Computed values

Sn4Pt (#68), (001) facet, 9.6 Å film; PW91; WF: 4.38 eV [measured: Sn4Pt (orthorhombic Sn4Pt, Ccce): work function = 4.7 eV (film, (010) face, photoemission secondary electron cut-off)]
ZnAl3C3 (R3m), (11-20) surface, 6.8 Å film; DFT (r2SCAN); WF: 4.95 eV
α-Ta2C (P-3m1), (10-10) surface, 10.7 Å film; DFT-PBE; WF: 3.66 eV
AuAg3, film, in (111) orientation,, about 9 Å thick, with Sb for the outermost Au; revPBE; WF: 4.27 eV
FeAs4 (#15), (001) facet, 14.8 Å film; DFT-PBE (remark: doubtful); WF: 4.84 eV
TiHfSi2 (#26), (010) facet, 10.3 Å film; DFT-PBE; WF: 3.94 eV
NiRuSi4 (#123), (101) facet, 9.6 Å film; DFT (r2SCAN); WF: 5.15 eV
Ni, film, in (111) orientation,, about 12 Å thick; DFT-PBE; WF: 5.03 eV
Zr2HfN3 (#139), (001) facet, 6.9 Å film; DFT (r2SCAN); WF: 1.96 eV
WSSe, Bi_S in a sheet, 1 in 12; PW91 (remark: doubtful); WF: 5.35 eV
MoTiC2 (#166), (11-20) facet, 7.6 Å film; DFT (r2SCAN); WF: 3.94 eV
MoPAs (#36), (110) facet, 12.4 Å film; DFT (LDA); WF: 5.22 eV
rock-salt NiO, (001) facet, 6.1 Å film; DFT-PBEsol (remark: doubtful); WF: 4.17 eV [measured: NiO (Fm-3m): work function = 6.3 eV (photoemission spectroscopy)]
Mo (Im-3m), (110) surface, 8.9 Å film; DFT-PBE; WF: 4.59 eV [measured: work function = 4.95 eV ((110) face)]
PtNi (#166), (11-20) facet, 6.7 Å film; DFT (LDA); WF: 5.17 eV
rock-salt NbC, (001) facet, 8.9 Å film; DFT-PBE; WF: 3.55 eV [measured: NbC (Fm-3m): work function = 3.8 eV]
InYN2 (#123), (110) facet, 9.5 Å film; DFT-PBEsol; WF: 3.72 eV
Na (#223), (001) facet, 7.5 Å film; DFT-PBE; WF: 2.57 eV [measured: Na (Im-3m): work function = 2.75 eV]
VNb2ScB4 (#38), (010) facet, 5.0 Å film; DFT (r2SCAN); WF: 3.84 eV
hexagonal-diamond Ge (#194), (0001) facet, 13.2 Å film, hydrogen-capped; DFT (LDA); WF: 4.35 eV
In2PSb, (11-20) film, about 8 Å thick (on the ordered crystal's own axes); DFT-PBE; WF: 4.13 eV
NiPtGe2 (#31), (100) facet, 7.1 Å film; DFT-PBEsol; WF: 4.56 eV
GaTe, neutral Ga vacancy in a sheet, 36-atom cell; DFT-PBE (remark: doubtful); WF: 5.20 eV
FeTeS (#31), (100) facet, 9.0 Å film; optB86b-vdW (remark: doubtful); WF: 5.01 eV
MoWGe2Si2 (#99), (110) facet, 4.6 Å film; DFT (r2SCAN); WF: 4.60 eV
Sc4InN5 (C2/m), (100) surface, 13.8 Å film; DFT (r2SCAN); WF: 3.29 eV
Ti2ZrN3 (#71), (001) facet, 4.6 Å film; DFT (r2SCAN); WF: 3.41 eV
MoWTe4 (#31), 2D sheet, 1 layer; rev-vdW-DF2; WF: 4.63 eV
Al2Au2EuK (#8), (010) facet, 7.3 Å film; DFT-PBE; WF: 2.85 eV
PtVSi (#216), (110) facet, 8.2 Å film; DFT-PBE; WF: 4.55 eV
Hg2PBr (#160), 2D sheet, 1 layer; PBE+D3(BJ) (remark: doubtful); WF: 3.86 eV
C54 TiSi2 (#70), (001) facet, 10.7 Å film; WC; WF: 3.79 eV [measured: TiSi2 (Fddd): work function = 3.95 eV]